Calculated properties

crystal; symmetry; system; theory; cell volume per atom [A^3/atom]; observed
Sb2Se2Te; R3m; +2% biaxial strain in the (0001) plane; PBE+D3(BJ); 28.3; unstrained Sb2Se2Te (R3m): volume = 28.79 Å³/atom (diffraction)
PbSi11; P3m1, trigonal; -; SevenNet-l3i5 (machine-learned potential); 22.2; -
CaPd2As2; I4/mmm, tetragonal; -; DFT-PBE; 19.5; -
InSc3N4; P-6m2, hexagonal; -; DFT-PBE; 13.9; -
chalcopyrite silver aluminium selenide; -; -; DFT-PBE; 25.3; volume = 23.83 Å³/atom (diffraction)
In5Al2N7; C2, monoclinic; biaxially strained by -0.8% in the (001) plane; GFN1-xTB (tight binding); 15.6; -
Cd2SSe; P3m1; -; MACE-MPA-0 (machine-learned potential); 28.2; -
Mn2FeCo3Ni6; Pmm2, orthorhombic; biaxially strained by -0.8% in the (001) plane; MACE-MPA-0 (machine-learned potential); 11.2; -
fluorite-type CoSi2; Fm-3m; -1.2% biaxial strain in the (001) plane; DFT (r2SCAN); 12.4; unstrained CoSi2 (Fm-3m): volume = 12.87 Å³/atom (diffraction)
EuNi9In2; P4/mbm, tetragonal; -; PBE+U; 14.0; -
Ge5SiN8; F-43m, cubic; -; PET-MAD-S 1.6+D3(BJ) (machine-learned potential); 9.5; -
barium hexafluorogermanate; R-3m, rhombohedral; biaxially strained by +0.8% in the (0001) plane; TPSS; 14.4; unstrained BaGeF6 (R-3m): volume = 13.63 Å³/atom (diffraction)
K2TaNbO6; Pmm2, orthorhombic; -; DFT (r2SCAN); 12.8; -
LaFe2AsN; Cmcm, orthorhombic; biaxially strained by +2% in the (100) plane; MACE-MPA-0 (machine-learned potential); 14.8; -
h-magnesium oxide; -; biaxially strained by -1.6% in the (11-20) plane; rigid-ion Morse (force field); 11.2; unstrained MgO (Fm-3m): volume = 9.44 Å³/atom (diffraction)
gallium phosphide; -; biaxially strained by -1.2% in the (001) plane; RPBE+D3; 20.8; unstrained GaP (F-43m): volume = 20.24 Å³/atom (diffraction)